- Hf<sub>4</sub>AgCu (P4/mmm, tetragonal): DFT-PBEsol elastic constant C<sub>33</sub> 167.2 GPa, elastic constant C<sub>44</sub> 76.53 GPa, direction-averaged ω<sub>p</sub> 3.219 eV, intraband plasma energy for polarisation parallel to the basal plane 3.357 eV, free-carrier plasma energy in the c direction 2.923 eV, bulk resistivity × MFP, directional mean 19.35 10⁻¹⁶ Ω m²
- ZrIrNiSi<sub>2</sub> (I-4m2, tetragonal), on the lattice of ZrCoNiSi2: HISS softest optical mode frequency at q = 0 (negative if unstable) 156.1 1/cm
- Ti2Pt2Ni2InAl (P-4m2): DFT (r2SCAN) atomic volume 14.7 A^3/atom
- Ga<sub>2</sub>AlB<sub>2</sub>P<sub>5</sub> (Cm, monoclinic): DFT-PBEsol enthalpy of formation -0.28 eV per atom
- HfMoN (P4/nmm, tetragonal): DFT (r2SCAN) density of electronic states g(E) within roughly 0.2 eV on either side of the Fermi level 0.358 states/eV per atom, direction-averaged ω<sub>p</sub> 4.994 eV, intraband plasma energy for polarisation parallel to the basal plane 5.244 eV, free-carrier plasma energy in the c direction 4.452 eV, bulk resistivity × MFP, directional mean 12.80 10⁻¹⁶ Ω m², in-plane ρλ product 11.92 10⁻¹⁶ Ω m²
- AuCd (Pnma, orthorhombic), on the lattice of AuGa: DFT-PBEsol (remark: without LO-TO splitting) highest phonon wavenumber at q = 0 (without LO–TO splitting) 203 1/cm
- MgO<sub>2</sub> (Cmcm, orthorhombic): hybrid DFT (HSE06) calculated direct gap E<sub>g</sub>,dir 4.944 eV [experiment: MgO2 (Pa-3): optical gap 4.41 eV (nanostructure, UV-Vis absorption)]
- Sc<sub>3</sub>RhGa<sub>2</sub> (P4/mmm, tetragonal): DFT (r2SCAN) mass per unit volume 5.815 g/cc, mean distance to the closest neighbouring atom 2.842 Å, lattice constant a 3.313 Å, length of lattice vector c 9.818 Å, average distance from the Rh site to its 8 nearest neighbors 2.801 Å